Computed values

Crystal  Space group  System  experiment  Theory  Remark  Result
lanthanum lutetium yttrium oxide LaLuY2O6  P3m1, no. 156  -0.75% biaxial strain in the (0001) plane  -  MACE-MPA-0 (machine-learned potential)  -  strain energy per atom 1.231 meV per atom; average in-plane normal stress (+ tensile, − compressive) -1.876 GPa
SrAgSH  P4/nmm  -  -  r²SCAN  -  average electron effective mass 0.30 m0
MgGa3  Pm-3m  -  -  SCAN  -  calculated band gap E_g 0.00 eV
θ-iron carbide  -  -2% uniaxial strain along [001]  -  GGA-PBE  -  longest C–X distance (X = first-shell neighbor) 2.007 Å; strain averaged over the two transverse directions 0.643 %
Ga3PSb2  C222_1, no. 20  -  -  LDA  -  average volume per atom 24.7 Å3/atom
hafnium platinum nickel silicide HfPt2NiSi4  Pm, no. 6  -  -  WC  -  near-Fermi-level density of states (DOS, window half-width ≈ 0.2 eV) 0.426 states/eV per atom
rock-salt ScN  Fm-3m  -  formation enthalpy = -75 kcal/mol (298 K)  LAK  -  ΔE_f -2.11 eV per atom
CdHg3STe3  Pmm2  +0.75% uniaxial strain along [100]  -  PET-OMAD-S (machine-learned potential)  without LO-TO splitting  highest phonon wavenumber at q = 0 (without LO–TO splitting) 232 cm⁻¹
TaNbCo4  P-6m2  -  -  SevenNet-0 (machine-learned potential)  without LO-TO splitting  highest phonon wavenumber at q = 0 (without LO–TO splitting) 300 cm⁻¹
Y2TaNO8  Cm, no. 8  -  -  r²SCAN  -  average electron effective mass 1.73 m0
hafnium niobium titanium silicide HfNbTi2Si4  Pmmm, no. 47  -  -  LDA  -  near-Fermi-level density of states (DOS, window half-width ≈ 0.2 eV) 0.584 states/eV per atom
SRO (SrRuO3)  Imma, no. 74  -  SrRuO3 (phase not stated): band gap = 0 eV (metallic, no gap)  PBE+rVV10L  -  calculated band gap E_g 0.00 eV
Fe-Co-Pt compound Fe3Co2Pt7  P-4m2, no. 115  -  -  MACE-MPA-0 (machine-learned potential)  -  stiffness matrix element C44 126.3 GPa; ν (Hill average) 0.311; polycrystalline P-wave velocity 4.845 km s⁻¹; speed of sound (shear waves, polycrystal) 2.538 km s⁻¹; Debye temperature from elastic wave velocities 348.5 K
In6P5As  Pm, no. 6  +2% biaxial strain in the (001) plane  -  GFN1-xTB (tight binding)  -  average volume per atom 27.5 Å3/atom
Cr-Tl compound Cr2Tl  I4/mmm, no. 139  +1.5% biaxial strain in the (001) plane  -  GGA-PBE  -  average volume per atom 15.4 Å3/atom
Ga2NP  P3m1  -4.5% biaxial strain in the (0001) plane, other dimensions held  -  LDA  -  near-Fermi-level density of states (DOS, window half-width ≈ 0.2 eV) 0.094 states/eV per atom
berndtite (tin(IV) sulfide)  P-3m1, no. 164  +1.6% biaxial strain in the (0001) plane  unstrained SnS2 (C6 (CdI2 type), P-3m1): a = 3.66 Å; unstrained SnS2 (berndtite, P-3m1): density = 4.5 g/cm³ (synthetic)  PBE+D3(BJ)  -  lattice constant a 3.726 Å; ρ 4.421 g/cc; average nearest-neighbor distance 2.599 Å; shortest bond length from S to its first coordination sphere 2.599 Å; longest S–X distance (X = first-shell neighbor) 2.599 Å
ordered SnS0.5Se0.5  P4/mmm, no. 123  -  -  GGA-PBEsol  -  lowest zone-centre optic mode frequency (negative when imaginary) -45.61 cm⁻¹
ZrTi3Si2Ge2  Pm, no. 6  -1% biaxial strain in the (001) plane  -  r²SCAN  -  lattice constant a 5.109 Å; cell parameter along the b axis 3.634 Å; cell length c 7.335 Å; ρ 5.677 g/cc; average nearest-neighbor distance 2.524 Å; shortest bond length from Ge to its first coordination sphere 2.449 Å
α-quartz silicon dioxide  P3_221, no. 154  +2% biaxial strain in the (0001) plane  unstrained SiO2 (P42/mnm): optical gap = 8.75 eV (single crystal, 290 K, optical absorption threshold)  PBE0@PBE  -  calculated E_g^dir 8.504 eV
Tl3ClBr2  P-6m2, no. 187  +2.4% biaxial strain in the (0001) plane  -  PET-MAD-S 1.6 (machine-learned potential)  without LO-TO splitting  highest phonon wavenumber at q = 0 (without LO–TO splitting) 131 cm⁻¹
iridium platinum nickel silicide IrPt2NiSi4  Pm, no. 6  -4.5% biaxial strain in the (001) plane  -  PET-OMat-S (machine-learned potential)  -  strain energy per atom 61.67 meV per atom; average in-plane normal stress (+ tensile, − compressive) -15.77 GPa
hexagonal yttrium(III) oxide  P-3m1, no. 164  -0.5% biaxial strain in the (0001) plane  -  revPBE  -  average electron effective mass 0.79 m0
magnesium titanium tantalum oxide MgTiTa2O8  P2, no. 3  -  -  r²SCAN  -  average volume per atom 11.0 Å3/atom
In3B5N8  C2  -  -  GGA-PBE  -  average volume per atom 11.2 Å3/atom
zinc silicon nitride (ZnSiN2)  R3m, no. 160  -  -  GGA-PBE  -  average electron effective mass 0.20 m0
vanadium mononitride (VN)  P6_3mc, no. 186  +1.5% biaxial strain in the (0001) plane  unstrained VN (cubic, Fm-3m): density = 6.11 g/cm³  GGA-PBE  -  lattice constant a 3.051 Å; cell length c 5.404 Å; ρ 4.951 g/cc; average nearest-neighbor distance 1.869 Å; shortest bond length from V to its first coordination sphere 1.869 Å; longest V–X distance (X = first-shell neighbor) 1.948 Å
SnSi2Ge3  Imm2, no. 44  -3% uniaxial strain along [010]  -  GGA-PBEsol  -  strain energy per atom 8.644 meV per atom; uniaxial normal stress (compression negative) -3.923 GPa
2H-germanium  -  -  Ge (Fd-3m): Poisson's ratio = 0.28, microindentation hardness = 7.644 GPa, longitudinal speed of sound = 5.18 km/s (293 K), transverse speed of sound = 3.1 km/s (293 K); Ge (phase not stated): Debye temperature = 378 K (elastic-limit (low-temperature) value, semiconducting phase)  GGA-PBE  doubtful  stiffness matrix element C44 36.43 GPa; ν (Hill average) 0.206; empirically predicted hardness H_V 6.502 GPa; polycrystalline P-wave velocity 4.796 km s⁻¹; speed of sound (shear waves, polycrystal) 2.919 km s⁻¹; Debye temperature from elastic wave velocities 333.4 K
sarcopside-type Ni3P2O8  P21/c  -  -  HSE06  -  net spin moment 0.46 μ_B/atom
Ag-Cu-Ni-Sn compound AgCu3Ni2Sn2  Amm2, no. 38  +3% biaxial strain in the (010) plane  -  PET-MAD-S 1.6 (machine-learned potential)  -  strain energy per atom 11.73 meV per atom; average in-plane normal stress (+ tensile, − compressive) 4.472 GPa
CrB-type molybdenum monoboride  -  at 10 GPa  -  r²SCAN  -  longest B–X distance (X = first-shell neighbor) 1.830 Å; volume change -2.876 %